DFT results

We ran r²SCAN on TaVAu4Ni2 (C222) and found that its magnetization M is 0.4 μB/atom.
Measurements on unstrained Nb2O5 (orthorhombic T-phase, Pbam) find a band gap of 3.42 eV (powder, UV-vis spectroscopy). We ran HSE on Nb2O5 (Pmma) ((001) biaxial strain, ε = -1%) and found that its computed direct gap Eg,dir is 3.439 eV.